compound	space group	system	method	remark	result	observed
beta-Si3N4	P63/m	-	AM05	-	computed electronic band gap 4.16 eV	Si3N4 (amorphous): band gap 5.0 eV (298 K)
trigonal La2YScO6	P3m1	-	MACE-MPA-0 (machine-learned potential)	-	softest optical mode frequency at q = 0 (negative if unstable) 46.06 cm-1	-
monoclinic Zn3Ag5	Pm	-	SevenNet-0 (machine-learned potential)	without LO-TO splitting	highest phonon wavenumber at q = 0 (without LO–TO splitting) 156 cm-1	-
CsCl-type TiCo	-	-	PBE	-	magnetic moment per atom 0.42 μB/atom	-
trigonal Cs3Sb2I9 (cesium antimony iodide)	P-3m1	+1.6% biaxial strain in the (0001) plane	PBE	-	cell volume per atom 50.4 Å3/atom	unstrained Cs3Sb2I9 (P-3m1): volume 45.73 Å³/atom (diffraction)
trigonal LaYS3 (lanthanum yttrium sulfide)	P3m1	-	PBE	-	computed electronic band gap 2.14 eV	LaYS3 (P21/m): band gap 2.0 eV (at an unstated temperature)
rhombohedral NiF3	R-3c	-	LDA	-	maximum local spin moment 0.778 Bohr magnetons	-
orthorhombic-I HfO2	Pbca	+1.6% biaxial strain in the (001) plane	PBEsol	-	cell volume per atom 11.5 Å3/atom	unstrained HfO2 (Pbca): volume 11.04 Å³/atom (diffraction)
rhombohedral Ga4AlP2As3	R3m	+0.5% biaxial strain in the (0001) plane	PBEsol	-	computed electronic band gap 0.87 eV	-
orthorhombic PdCo2Si6	Immm	-	WC	-	near-Fermi-level density of states (DOS, window half-width ≈ 0.2 eV) 0.294 states/eV per atom	-
CdMgCl4	-	sheet	HSE06@PBE	-	computed lowest direct band-gap energy E_dir 5.500 eV	-
YScAl2O6	P-3m1	+2.4% biaxial strain in the (10-10) plane	HSE06	-	computed lowest direct band-gap energy E_dir 5.781 eV	-